Task: estimate the GFN1-xTB (tight binding) result for tetragonal Ga2AlP3 (No. 119) (+2% biaxial strain in the (110) plane).
Answer: volume 22.5 Å^3/atom

Task: estimate the PET-OMAD-S (machine-learned potential) result for tetragonal W3NbGeSi7 (No. 107).
Answer: volume 13.8 Å^3/atom

Task: estimate the PBEsol result for cubic Cr3GaP (No. 221).
Answer: density of electronic states g(E) within roughly 0.2 eV on either side of the Fermi level 0.875 states/eV per atom, spin polarisation near the Fermi level -21.67 %, GH 43.71 GPa, Hill-averaged Young's modulus 116.3 GPa, elastic tensor component C11 315.1 GPa and elastic tensor component C12 14.42 GPa

Task: estimate the revPBE result for B1 indium mononitride.
Answer: B0 150 GPa
Experiment gives it a bulk modulus of 170 GPa.

Q: What does PBEsol give for orthorhombic ordered W0.4Mo0.6 (No. 69)?
A: The lowest zone-centre optic mode frequency (negative when imaginary) is 87.30 1/cm.

Task: estimate the rev-vdW-DF2 result for ScGe2SbSe5 (P3m1).
Answer: volume 24.1 Å^3/atom

Q: What does r2SCAN give for Fe2SbTe (P-6m2) (+1.6% uniaxial strain along [0001], other dimensions held)?
A: The calculated electronic band gap is 0.00 eV.

Task: estimate the PBEsol result for CdHg3Te4 (P-4m2) (+1.5% shear strain between [100] and [001]) (remark: without LO-TO splitting).
Answer: highest phonon wavenumber at q = 0 (without LO–TO splitting) 145 1/cm

Task: estimate the LDA result for cubic NaMoS3 (No. 221) (at 6 GPa).
Answer: lowest zone-centre optic mode frequency (negative when imaginary) -30.36 1/cm

Q: What does PBEsol give for TiSi3O8 (P3m1) (on the lattice of GeSi3O8)?
A: The calculated electronic band gap is 4.55 eV.

Q: What does optB88-vdW give for orthorhombic NbMo3 (No. 65) (+2% uniaxial strain along [010])?
A: The volume is 16.4 Å^3/atom.

Q: What does GFN1-xTB (tight binding) give for tetragonal ordered In0.5Ga0.5N (No. 115) (+4.5% uniaxial strain along [001], other dimensions held) (remark: without LO-TO splitting)?
A: The highest phonon wavenumber at q = 0 (without LO–TO splitting) is 418 1/cm.

Task: estimate the LDA result for rhombohedral NaICl2 (No. 166).
Answer: electron band mass 0.78 m₀

Q: What does SevenNet-l3i5 (machine-learned potential) give for tetragonal Pb2SnHfO6 (No. 123)?
A: The volume is 14.2 Å^3/atom.

Task: estimate the MS2 result for orthorhombic ZrTaSiGe (No. 25).
Answer: density of electronic states g(E) within roughly 0.2 eV on either side of the Fermi level 0.411 states/eV per atom

Q: What does PBEsol give for MgZnHf2O6 (R3)?
A: The lowest zone-centre optic mode frequency (negative when imaginary) is 113.6 1/cm.